DFT results

Formula  Space group  Case  Method  Remark  Result  lab value
K3Au3Sb2  R-3m  neutral K vacancy  DFT-r2SCAN  -  change of the net moment by a vacancy 0.00 μB  -
SrPbS₂  R3̄m, #166  -  DFT-r2SCAN  -  energy of formation -1.55 eV per atom  -
SrMg2N2  P-3m1  -  an optimally tuned hybrid (PBE-based, with a spin-orbit correction)  -  calculated excess of the least direct gap over the band gap, by the optimally tuned hybrid 0.00 eV  -
(101) Hg₂GeSe₄ surface  I4̄, #82  -  r²SCAN+rVV10  may be polar  surface energy 0.50 J/m²  -
α-MoTe₂  -  -  optB86b-vdW  -  volume 25.3 Å³ per atom  volume = 24.96 Å³/atom (diffraction)
Y₃ZrO₆  R3̄, #148  -  r²SCAN+rVV10  -  density 5.24 g/cm³; energy above competing phases 90 meV/atom; cohesive energy 7.32 eV/atom  -
Zn₂TaN₃  Pmc2₁, #26  -  r²SCAN+rVV10  -  energy of formation -0.60 eV per atom  -
gamma-In2Se3  P61  -  derived from a search for surface states (r²SCAN+rVV10)  may differ on a face or cut of like energy; a learned potential puts a cut that couldn't be used 0.12 J/m² lower  share of the crystal's semilocal gap that the face keeps 86 %  -
ordered Rb₀.₅K₀.₅Te  Pmc2₁, #26  -  r²SCAN+rVV10  -  shear modulus 11 GPa; Young's modulus 27 GPa  -
AgBi₄Te₆I  P3m1, #156  spin-restricted  r²SCAN+D4  -  bulk modulus 25 GPa  -
MgCdZn₂S₄  I4̄2m, #121  -  r²SCAN+rVV10  -  density 3.83 g/cm³; energy above competing phases 32 meV/atom; cohesive energy 3.43 eV/atom  -
ordered ZrGe₀.₅Si₀.₅  P6̄m2, #187  spin-restricted  DFT-r2SCAN  -  energy of formation -0.44 eV per atom  -